First-principles data

| Formula | Space group | Case | expt. | Method | Remark | Result |
|---|---|---|---|---|---|---|
| Al₂SeS | R3m | sulfur-site bromine (site 1 of 2), 1 of 8 replaced | - | PBE+D3(BJ) | doubtful: the moment doesn't fit the electron count, so bands are partly filled on this k-mesh | calculated widest gap in the density of states around E_F 0.455 eV; calculated HOMO-LUMO gap 0.000 eV |
| indium monobismuthide(100) surface | P4/nmm | 7.3-Å-thick slab | - | PBEsol | - | work function φ 3.95 eV |
| sodium tetrathioantimonate | I4̄3m | - | Na3SbS4 (P-421c): volume = 23.39 Å³/atom (diffraction) | SevenNet-l3i5+D3(BJ) (machine-learned potential) | - | cell volume per atom 21.5 Å3/atom |
| Pb2HfTiO6 | P4mm | Al substituting for Pb, 1 in 8 | - | PBE | - | unit cell dimension a 5.700 Å; c-axis lattice parameter 4.329 Å; mean dopant–neighbour distance over the 4 closest atoms 1.827 Å; volume change per atom 0.208 % |
| 6R-plumbous iodide | - | - | - | revPBE+D3(BJ) | - | electron band mass 0.35 mₑ |
| CuPt-ordered GaInAs₂(112̄0) surface | R3m | 8.3-Å-thick slab | - | HSE06 | - | ionization energy 5.31 eV |
| TiZrSi₂(100) surface | Pmn2₁ | 5.6-Å-thick slab | - | PBEsol | - | surface energy 2.07 J/m^2 |
| vanadium(IV) selenide | P3̄m1 | nanosheet, layer count 1 | - | PBE+D3(BJ) | - | cleaving energy 0.60 J/m^2 |
| MgZn7O8 | Pm | - | - | PBE | - | unit cell dimension a 7.766 Å; b lattice parameter 3.293 Å; c-axis lattice parameter 7.766 Å; conventional-cell β 94.19 deg |
| B3 aluminum monophosphide | - | neutral aluminum self-interstitial, periodic cell with 32 atoms | - | PBEsol | doubtful: the moment doesn't fit the electron count, so bands are partly filled on this k-mesh | total spin magnetic moment of the cell 0.775 μ_B; maximum spin magnetic moment on a single atom 0.014 μ_B |
| indium(II) selenide(010) surface | Pnnm | 5.5-Å-thick slab | - | PBEsol | - | surface energy 0.43 J/m^2 |
| Ga₂InAsSb₂(112̄0) surface | P3m1 | 4.4-Å-thick slab | - | BLYP | doubtful: it includes the strain energy of another functional's geometry | surface energy 0.17 J/m^2 |
| Ge₃C(112̄0) surface | P3m1 | 3.6-Å-thick slab | - | LDA | - | surface energy 0.58 J/m^2 |
| FeB-type titanium monosilicide(100) surface | - | 12.9-Å-thick slab | - | WC | - | work function φ 2.67 eV |
| Ge5SiN8 | I-4 | - | - | PBEsol | - | elastic stiffness coefficient c13 163.6 GPa; elastic stiffness coefficient c33 288.3 GPa; elastic stiffness coefficient c44 157.1 GPa; isotropic Poisson ratio (VRH) 0.277; empirical Vickers hardness estimate 16.10 GPa |
| MoWS₂Se₂ | Cm | - | MoWS2Se2 (alloy, P63/mmc): optical gap = 1.74 eV (nanostructure, UV-Vis absorbance) | HSE06@PBE | - | calculated direct band gap 1.942 eV |